1. cubic Nb3Ru [Pm-3n]: WC formation energy -0.21 eV/atom
2. Cs2SCl4Br2 [I4/mmm]: DFT (r2SCAN) density 3.467 g/cm³, mean distance to the nearest neighbour 2.679 Å, lattice constant a 7.524 Å, lattice constant c 10.14 Å, mean distance from the S site to its 6 nearest neighbours 2.399 Å
3. HfMoGe [Pnma], +1% biaxial strain in the (010) plane: DFT-PBEsol (remark: without LO-TO splitting) highest zone-center phonon 306 cm-1
4. trigonal NaCaLaCl6 [P3]: hybrid DFT (HSE06) formation energy -2.44 eV/atom
5. monoclinic ordered InP0.5As0.5 [C2/m]: PET-OMAD-S (machine-learned potential) formation energy -0.09 eV/atom
6. ScNbO4 [Pnc2]: DFT-PBEsol calculated smallest direct gap 3.333 eV [lab value: ScNbO4 (monoclinic wolframite-type, P2/c): band gap = 4.8 eV (powder, UV-vis diffuse reflectance)]
7. BeZnS2 [Pmn21]: DFT (LDA) (remark: doubtful: it includes the strain energy of another functional's geometry) formation energy -1.02 eV/atom
8. tetragonal TaCuPtPd [I-4m2]: DFT (r2SCAN) volume 14.7 Å³/atom
9. monoclinic ordered Sn0.25Si0.25Ge0.5 [Pm], uniaxial strain ∥ [010]: +1%: PET-OMAD-S (machine-learned potential) volume 24.9 Å³/atom
10. hexagonal HfN [P6_3/mmc]: r2SCAN-L density of states within about 0.2 eV of the Fermi level 0.265 states/eV per atom, mean Fermi velocity 5.126 10⁵ m/s
11. ScAg5 [F-43m]: DFT (r2SCAN) density of states within about 0.2 eV of the Fermi level 0.607 states/eV per atom
12. trigonal NbReS3Se [P3m1]: r2SCAN+D3(BJ) (remark: without LO-TO splitting) highest zone-center phonon 409 cm-1
13. orthorhombic Sr3Sn2O7 [Cmmm]: DFT (r2SCAN) calculated band gap 2.74 eV
14. trigonal Sn2Bi2STe4 [P-3m1]: rVV10 (remark: without LO-TO splitting) highest zone-center phonon 175 cm-1
15. monoclinic ordered BCl1.5I1.5 [Pm], pressurized to 3 GPa: HSE06+D3 longest distance from Cl to its first shell of neighbours 1.730 Å, change in volume -27.39 %
16. cubic Ba2ZrPdO6 [Fm-3m]: LC-ωPBE calculated band gap 8.42 eV